Within rev-vdW-DF2, Cl$_{3}$OSb [C2/m] is found to have a theoretical direct gap E$_{g}$,dir of 1.434 eV. CuLa$_{3}$S$_{7}$Zr [P6$_{3}$] (+2.4% biaxial strain in the (10-10) plane) was studied in HISS, where its theoretical direct gap E$_{g}$,dir equals 3.197 eV and its directionally averaged hole effective mass (harmonic mean) equals 1.162 mₑ. Within PBEsol, Fe3Mn2Pt4Ni3 [P2/m] (remark: doubtful) is found to have a volume per atom of 12.7 Å³ per atom. LaCuGa3 [I4mm] was studied in WC, where its volume per atom equals 18.8 Å³ per atom. In experiments on it, the volume is 19.17 Å³/atom (293 K, diffraction). Within PBEsol, ordered Ge$_{1.5}$Si$_{1.5}$N$_{4}$ [R3] (-1.5% biaxial strain in the (0001) plane) is found to have a softest optical mode frequency at q = 0 (negative if unstable) of 168.3 cm⁻¹, an average high-frequency dielectric constant of 5.137, an orientationally averaged refractive index in the long-wavelength limit of 2.267 and a n$_{e}$ − n$_{o}$ of 0.036. Within PET-OMat-S (machine-learned potential), WPd7Pt [Imm2] is found to have a volume per atom of 15.2 Å³ per atom. AlH$_{6}$Lu [R$\bar{3}$m] (at 4 GPa) was studied in DD-r2SCANH, where its theoretical E$_{gap}$ equals 3.38 eV. Within PET-MAD-S 1.6 (machine-learned potential), IrMoNb$_{2}$ [P4/mmm] is found to have an enthalpy of formation of -0.35 eV per atom. Pt4B [R-3m] was studied in SCAN (remark: doubtful: it includes the strain energy of another functional's geometry), where its enthalpy of formation equals -0.21 eV per atom. Within MACE-MPA-0 (machine-learned potential), Sb$_{2}$U [P4/nmm] (remark: not the ground state) is found to have a volume per atom of 26.8 Å³ per atom. In experiments on it, the volume is 26.59 Å³/atom (diffraction). Within PBEsol, Hg$_{4}$Pb$_{2}$SSe$_{5}$ [P3m1] is found to have an enthalpy of formation of -0.24 eV per atom. AlB2-type B$_{2}$Sc was studied in LDA, where its theoretical E$_{gap}$ equals 0.00 eV. When it is measured, the band gap is 0 eV (a metal, no gap). P$_{8}$SiSn$_{3}$Zn$_{4}$ [C2] was studied in PBEsol, where its directionally averaged hole effective mass (harmonic mean) equals 0.199 mₑ. ordered PbSe$_{0.5}$Te$_{0.5}$ [R$\bar{3}$m] was studied in r2SCAN+rVV10, where its theoretical E$_{gap}$ equals 0.83 eV. Experiment gives PbSe0.5Te0.5 (alloy, Fm-3m) a band gap of 0.3 eV (300 K, optical gap). HfAgZn6 [P4/mmm] was studied in HSE06, where its electronic density of states near the Fermi level (within about 0.2 eV) equals 0.238 states/eV per atom. CaGe$_{8}$Mg$_{3}$O$_{20}$ [Pm] was studied in HSE06, where its absorption edge at α = 10 μm⁻¹ equals 6.125 eV, its reflectivity at 589 nm equals 8.520 %, its refractive index at a wavelength of 589 nm equals 1.825, its absorption index k at 589 nm equals 0.000, its refractive index at a wavelength of 193 nm equals 2.147 and its absorption index k at 193 nm equals 0.217. Ba2GaNbO6 [P4/mmm] (-1.6% uniaxial strain along [100]) was studied in HSE06 (remark: without LO-TO splitting), where its ω$_{max}$(Γ) equals 698 cm⁻¹. Within rVV10, C$_{20}$H$_{28}$O$_{4}$ [P$\bar{1}$] (remark: doubtful: the cell isn't fully relaxed) is found to have an enthalpy of formation of -0.21 eV per atom. Ag$_{5}$Pt$_{3}$ [Cmmm] was studied in PBEsol, where its Debye temperature (elastic) equals 229.2 K. PbSiCSn [Pmm2] (on the lattice of GeSiCSn) was studied in HSE06, where its electronic density of states near the Fermi level (within about 0.2 eV) equals 0.126 states/eV per atom. Within HSE06, Mo$_{3}$Nb$_{3}$Ni$_{2}$ [P4mm] is found to have a volume per atom of 15.1 Å³ per atom. Zr5Ni4Al [P4/m] (+1.6% uniaxial strain along [110], other dimensions held) was studied in LDA, where its theoretical E$_{gap}$ equals 0.00 eV. Within HSE06, FeMoV$_{2}$ [Fm$\bar{3}$m] is found to have a volume per atom of 12.7 Å³ per atom. Ca3AlN3 [Cmcm] was studied in r2SCAN (remark: doubtful: it includes the strain energy of another functional's geometry), where its enthalpy of formation equals -1.14 eV per atom.